Computed values

rhombohedral ordered Sn0.1Si0.4Ge0.5 (R3m), -1% isotropic strain within the (0001) plane; DFT (PBE) (remark: doubtful); near-Fermi-level density of states (DOS, window half-width ≈ 0.2 eV) 0.074 states/eV per atom
rhombohedral LaLuAl2O6 (R32), biaxially strained by +2.4% in the (0001) plane, cell otherwise fixed; RPBE; calculated direct gap Eg,dir 4.937 eV
monoclinic Ga3AlP3As (Cm), under uniaxial strain of +1.5% in the [010] direction; WC; calculated direct gap Eg,dir 1.308 eV
rocksalt strontium telluride, +1.6% isotropic strain within the (001) plane; DFT-LDA; directionally averaged hole effective mass (harmonic mean) 0.317 m_0; E_strain 5.368 meV/atom; avg. in-plane stress (+ = tension) 1.508 GPa
monoclinic Sc4Ga3BN8 (Pm), pressurized to 6 GPa; GLLB-SC; effective mass of electrons 0.35 m_0
monoclinic ZrWGe2Si2 (C2); DFT (PBE); formation energy -0.21 eV/atom
trigonal W3MoS4Te4 (P3m1), -1% isotropic strain within the (0001) plane; r2SCAN meta-GGA (remark: doubtful: the gap is so narrow that the bands may be crossed or inverted); calculated Eg 0.04 eV
MgS2 (R-3m); HSE06@PBE; calculated Eg 2.08 eV
trigonal Y2LuScO6 (P3m1), +1.5% isotropic strain within the (0001) plane; DFT (PBE); unit-cell edge length a 3.638 angstrom; c 11.39 angstrom; ρ 6.283 g/cm3; avg. NN distance rNN 2.230 angstrom; shortest bond length from Y to its first coordination sphere 2.179 angstrom; longest Y bond length in the first coordination shell 2.607 angstrom
orthorhombic Fe3CoPd4Ni4 (Pmm2), -1.6% isotropic strain within the (001) plane; DFT (PBEsol); unit-cell edge length a 3.565 angstrom; lattice parameter b 3.574 angstrom; c 11.28 angstrom; ρ 10.24 g/cm3; avg. NN distance rNN 2.524 angstrom; shortest bond length from Co to its first coordination sphere 2.524 angstrom
rhombohedral alumina (Al2O3) (R3m), -0.75% isotropic strain within the (0001) plane; GW (G0W0@PBE); calculated direct gap Eg,dir 6.877 eV [measured: unstrained Al2O3 (corundum (alpha), R-3c): optical gap 8.8 eV (300 K, optical spectroscopy)]
tetragonal Ti2NbN3 (I4/mmm), +2.25% isotropic strain within the (001) plane; PET-OMat-S (machine-learned potential); E_strain 17.74 meV/atom; avg. in-plane stress (+ = tension) 11.85 GPa
trigonal Ga6NP3Sb2 (P3m1); DFT (PBEsol) (remark: doubtful); near-Fermi-level density of states (DOS, window half-width ≈ 0.4 eV) 0.077 states/eV per atom
B1 magnesium selenide; DFT (PBE); bulk modulus K 61 GPa [measured: bulk modulus 62.8 GPa (powder, energy-dispersive X-ray diffraction under pressure)]
InGaO3 (R3c), +3% biaxial strain in the (11-20) plane, other dimensions held; PW91; calculated Eg 0.84 eV [measured: unstrained InGaO3 (β-Ga2O3 type, C2/m): band gap 3.3 eV (approximate)]
S (P3221), at 3 GPa; DFT-LDA; directionally averaged hole effective mass (harmonic mean) 0.339 m_0
monoclinic HfSi3O8 (P2/m); DFT-LDA; V/N 8.8 A^3/atom
hexagonal Pt2Si3 (P63/mmc); MACE-MPA-0 (machine-learned potential); min. optical phonon freq. at Γ (imag. as negative) 38.29 cm^-1
Sn2Ge2SSe3 (R-3m), +2.4% biaxial strain in the (0001) plane, other dimensions held; HSEsol (remark: doubtful: the step to a band edge, which was taken from another method's bands, may not hold here); calculated Eg 0.00 eV
wurtzite magnesium telluride, -3.6% isotropic strain within the (0001) plane; HSEsol; calculated Eg 3.08 eV [measured: unstrained MgTe (β, wurtzite, P63mc): band gap 3.49 eV (direct)]
cubic Ge5C3 (P-43m); GFN1-xTB (tight binding); min. optical phonon freq. at Γ (imag. as negative) 113.2 cm^-1
monoclinic Au5Cu3Sn8 (C2/m), -1.5% isotropic strain within the (001) plane; r2SCAN meta-GGA; unit-cell edge length a 12.81 angstrom; lattice parameter b 4.229 angstrom; c 13.18 angstrom; ρ 10.50 g/cm3; avg. NN distance rNN 2.681 angstrom; shortest bond length from Cu to its first coordination sphere 2.592 angstrom
cubic Ba2ZrTiO6 (Fm-3m), pressurized to 20 GPa; HSE06 hybrid DFT; calculated Eg 4.01 eV [measured: Ba2ZrTiO6 (alloy, Pm-3m) at ambient pressure: band gap 3.3 eV (diffuse reflectance)]
monoclinic Y2Ga3AlN6 (Cm); r2SCAN meta-GGA; directionally averaged hole effective mass (harmonic mean) 1.257 m_0
tetragonal ordered Hf0.5Zr0.5O2 (I41/a); vdW-DF-cx (remark: doubtful: it includes the strain energy of another functional's geometry); formation energy -3.67 eV/atom
TiW3 (Ama2); DFT (PBE); formation energy 0.05 eV/atom
CuCdInO3 (P3m1); r2SCAN meta-GGA; V/N 12.3 A^3/atom
antifluorite Rb2Se (Fm-3m), at 1 GPa; DFT-LDA; V/N 37.5 A^3/atom [measured: Rb2Se (Fm-3m) at ambient pressure: volume 42.97 Å³/atom (diffraction)]
trigonal TaNb4CrN6 (P3m1); DFT (PBEsol); V/N 10.2 A^3/atom
cubic perovskite PbCrO3 (Pm-3m), on the lattice of PbTiO3; PBEsol+U; near-Fermi-level density of states (DOS, window half-width ≈ 0.2 eV) 0.521 states/eV per atom; spin polarisation in the vicinity of the Fermi level 97.19 %; maximum atom-resolved spin moment 2.579 Bohr magnetons [measured: unstrained PbCrO3 (cubic perovskite, Pm-3m): ordered moment 2.2 μB (powder, for Cr, neutron diffraction)]
rhombohedral ordered Si0.25Ge0.75 (R3m); DFT (PBEsol); V/N 22.2 A^3/atom
tetragonal In2GaAs3 (I-4m2); PET-OMat-S+D3(BJ) (machine-learned potential); bulk modulus K 57 GPa